According to PBEsol, Al$_3$PAs$_2$ (space group P3m1, #156) has a calculated band gap E$_g$ of 1.26 eV. According to HSE06@PBE, Ca$_4$AsSbO (space group I4mm, #107) has a calculated band gap E$_g$ of 1.97 eV. According to PBEsol, SiC$_3$ (space group R3m, #160) (+1.5% biaxial strain in the (0001) plane, other dimensions held) has a calculated band gap E$_g$ of 1.46 eV. At the r2SCAN level, Cd$_3$BN$_3$ (space group P4/mmm, #123) (on the lattice of Mn3BN3) shows a calculated band gap E$_g$ of 0.00 eV. At the PBE+D3(BJ) level, W$_3$MoS$_3$Se$_5$ (space group Cm, #8) (+1.6% biaxial strain in the (100) plane, other dimensions held) shows a calculated band gap E$_g$ of 0.72 eV. When Mg0.25Zn0.75S (alloy, P63mc) is measured, the band gap is 3.95 eV (film, 300 K, optical transmission). At the PBEsol level, ordered Mg$_{0.25}$Zn$_{0.75}$S (space group P3m1, #156) shows a calculated band gap E$_g$ of 2.22 eV. At the HSE06 level, Li$_3$Fe$_3$PdO$_8$ (space group R-3m, #166) shows a calculated band gap E$_g$ of 2.61 eV. According to HSE06@PBE, phosphorus pentafluoride (PF$_5$) (space group P6$_3$/mmc, #194) (+2.25% shear strain between [1-100] and [0001]) has a calculated band gap E$_g$ of 10.09 eV.